Ta4AlC3 (P63/mmc): calculated and measured properties

Thermal expansion at 300 K: calculated: r2SCAN 5.6 10⁻⁶/K | experiment: 8.2 10⁻⁶/K (413 MAX phase, polycrystal, dilatometry)
Highest zone-center phonon (calculated without LO-TO splitting): calculated: BEEF-vdW 668 cm⁻¹; r2SCAN 680 cm⁻¹; r2SCAN+D3 688 cm⁻¹; rev-vdW-DF2 679 cm⁻¹; vdW-DF2 652 cm⁻¹; r2SCAN+rVV10 686 cm⁻¹; PET-MAD, harmonic, on a structure that the potential relaxed and DFT didn't 643 cm⁻¹; optB86b-vdW 680 cm⁻¹; optB88-vdW 668 cm⁻¹; HSE06 701 cm⁻¹; LDA 703 cm⁻¹; r2SCAN0 732 cm⁻¹; vdW-DF-cx 688 cm⁻¹; PBEsol 692 cm⁻¹ | experiment: 685 cm⁻¹ (α, highest Raman-active mode, E1g, Raman spectroscopy)
Density: calculated: r2SCAN+rVV10 12.86 g/cm³; PBEsol 12.95 g/cm³; PBE 12.64 g/cm³; r2SCAN 12.78 g/cm³; OFR2 12.86 g/cm³ | experiment: 13.4 g/cm³ (β, theoretical density from lattice parameters); 13.2 g/cm³ (β (413 MAX phase), theoretical density from lattice parameters); 12.92 g/cm³ (α, theoretical density from lattice parameters)
Lattice constant a: calculated: PBEsol 3.077 Å; optB88-vdW 3.101 Å; HSEsol 3.065 Å; vdW-DF2 3.152 Å; RPBE 3.117 Å; r2SCAN 3.125 Å; LDA 3.058 Å; PBE 3.137 Å; r2SCAN-L 3.095 Å; r2SCAN+D4 3.084 Å; PBE0 3.081 Å; r2SCANh 3.081 Å; OFR2 3.082 Å; HSE06 3.081 Å | experiment: 3.09 Å (β, 413 MAX phase); 3.1 Å (α)
Poisson's ratio: calculated: HSE06 0.231; BLYP 0.239; r2SCAN 0.236; vdW-DF3-opt2 0.237; LDA 0.237; RPBE 0.234; r2SCAN+D3 0.236; PBE 0.236; OFR2 0.24; PBE0 0.238; PBEsol 0.236; MS2 0.234; r2SCANh 0.237; revTPSS 0.234 | experiment: 0.23 (β)
Volume: calculated: r2SCAN, at 300 K with vibrations 12.82 Å³/atom; SCAN 12.54 Å³/atom; LDA 12.31 Å³/atom; r2SCANh 12.64 Å³/atom; revTPSS 12.59 Å³/atom; HSE06 12.62 Å³/atom; PBEsol 12.61 Å³/atom; PBE0 12.62 Å³/atom; r2SCAN 12.78 Å³/atom; vdW-DF-cx 12.63 Å³/atom; r2SCAN+D4 12.65 Å³/atom; BEEF-vdW 12.85 Å³/atom; PBE 12.92 Å³/atom; PET-OMat-S (machine-learned potential) 12.91 Å³/atom | experiment: 12.64 Å³/atom (293 K, diffraction)
Resistivity at 300 K: calculated: r2SCAN 50 μΩ cm; the Boltzmann equation for a metal (on r2SCAN's electron-phonon coupling, with PBEsol's spin-orbit correction) 56.57 μΩ cm | experiment: 38.6 μΩ cm (β, ceramic)
Lattice thermal conductivity at 300 K: calculated: r2SCAN 37 W/(m K) | experiment: 19 W/(m K) (thermal conductivity, 300 K, lattice part); 38.4 W/(m K) (thermal conductivity, β, ceramic)
Shear modulus: calculated: r2SCAN 159 GPa; optB86b-vdW 152 GPa; PBE0 160 GPa; PBEsol 159 GPa; PBE+D3 160 GPa; vdW-DF-cx 155 GPa; LDA 163 GPa; r2SCANh 161 GPa; PBE 149 GPa; revTPSS 159 GPa; r2SCAN0 163 GPa; HSE06 163 GPa; revPBE+D3 166 GPa; OFR2 154 GPa | experiment: 132 GPa
Young's modulus: calculated: r2SCAN 393 GPa; HSEsol 421 GPa; PBE 369 GPa; AM05 397 GPa; HSE06+D3 443 GPa; revPBE+D3 410 GPa; r2SCAN+D4 398 GPa; LDA 405 GPa; vdW-DF2 310 GPa; PBE0 398 GPa; HSE06 404 GPa; rVV10 352 GPa; PBEsol 394 GPa; optB88-vdW 362 GPa | experiment: 324 GPa